MACE-MPA-0 (machine-learned potential) run on YScN2 (P4/mmm, #123), +3.6% shear strain between [001] and [110] (remark: without LO-TO splitting) finished: highest zone-center phonon = 517 cm-1
PET-OMat-S (machine-learned potential) run on BTaC2 (P63mc, #186) (remark: without LO-TO splitting) finished: highest zone-center phonon = 837 cm-1
PET-OMat-S (machine-learned potential) run on FeSi-type CoGe (remark: without LO-TO splitting) finished: highest zone-center phonon = 281 cm-1
r²SCAN run on α-NiS (P63/mmc) (remark: without LO-TO splitting) finished: highest zone-center phonon = 295 cm-1 [measured: NiS (R3m): highest zone-centre phonon = 370 cm⁻¹ (Raman)]
SevenNet-0 (machine-learned potential) run on TaNbC2 (P-6, #174) (remark: without LO-TO splitting) finished: highest zone-center phonon = 736 cm-1
PET-OMat-S (machine-learned potential) run on PdAg3Au2Sn2 (Pm, #6) (remark: without LO-TO splitting) finished: highest zone-center phonon = 148 cm-1
GGA-PBE run on LiZr2NiIn (Cmmm, #65) (remark: without LO-TO splitting) finished: highest zone-center phonon = 475 cm-1
PET-OMAD-S (machine-learned potential) run on In4AlBAs6 (P3m1, #156) (remark: without LO-TO splitting) finished: highest zone-center phonon = 576 cm-1
PBE+D3(BJ) run on CaPbPI (Pmm2) (remark: without LO-TO splitting) finished: highest zone-center phonon = 291 cm-1
MACE-MPA-0 (machine-learned potential) run on CsBa2PI2 (P-6m2) (remark: without LO-TO splitting) finished: highest zone-center phonon = 197 cm-1
DFT-LDA run on Sc2Te3, sheet, +2% uniaxial strain along a shortest lattice vector (remark: without LO-TO splitting) finished: highest zone-center phonon = 255 cm-1
GGA-PBEsol run on MnAuSb (F-43m) (remark: not the ground state; without LO-TO splitting) finished: highest zone-center phonon = 148 cm-1